DFT results

Y9Al3N2 (space group P-3m1), neutral Al vacancy defect (v_Al) (site 2 of 2), 28-atom simulation cell; r2SCAN+SOC; DOS within ~0.4 eV of EF 0.760 states/eV per atom
Ga6P5As (space group P31m); GLLB-SC; calculated band gap Eg 2.02 eV
(010) YScO4 surface (space group Cm), 3.5 Å thick film; DFT-PBEsol; VBM depth below vacuum 4.89 eV
L12 TaRh3, Sb dopant on a Ta site (Sb_Ta), 1 out of 8; DFT-r2SCAN; cell length a 3.871 angstrom; mean dopant–neighbour distance over the 12 closest atoms 2.774 angstrom; volumetric strain based on volume per atom 0.589 %
MnCo3Se4 (space group P-43m); DFT-PBEsol; DOS within ~0.4 eV of EF 0.880 states/eV per atom; spin polarization ratio near the Fermi energy -4.64 %; largest on-site spin moment 1.354 μ_B
Mg2YGa4 (space group C2/c); DFT-PBEsol; enthalpy of formation -0.37 eV per atom
MgLaRhGe2 (space group I-4m2); AM05+SOC; DOS within ~0.4 eV of EF 0.537 states/eV per atom
ordered MoS1.25Te0.75 (space group Pm); evGW0@r2SCAN; calculated largest eigenvalue gap in the neighborhood of the Fermi level 1.052 eV; calculated HOMO-LUMO energy gap ΔEHL 1.052 eV
CsNa2H2F (space group Immm); DFT-HSE06; enthalpy of formation -1.05 eV per atom
1T-hafnium diselenide (space group P-3m1); HSE06+D3(BJ); calculated band gap Eg 1.16 eV [lab value: band gap 1.1 eV]
NiHfAs2, slab model of the (001) surface, ca. 13 Å thick, in the ordered crystal's own setting, outermost As sites occupied by P; SCAN+rVV10; calculated band gap Eg 0.00 eV
(100) PbSbO2I surface (space group Cmcm), 8.6 Å thick film; DFT-r2SCAN; calculated direct band gap 1.611 eV [lab value: bulk PbSbO2I (alloy, I4/mmm): band gap 2.48 eV (UV/Vis diffuse reflectance)]
Fe8Co (space group I4/mmm); PBEsol+DMFT; maximum long-time d-shell magnetic moment in the paramagnetic phase 2.021 μ_B; maximum instantaneous local moment of a d shell 2.477 μ_B
(110) CaNi2In2 surface (space group C2/m), 11.1 Å thick film; rev-vdW-DF2; calculated band gap Eg 0.00 eV
Mo2Si3C5 (space group Imm2), (010) surface, 22.9 Å film; DFT-HSE06; calculated band gap Eg 0.00 eV
Zr10IrSb5 (space group C2), Ta dopant on a Zr site (Ta_Zr) (site 4 of 6), 1 out of 20; DFT-HSE06; substitutional energy 1.24 eV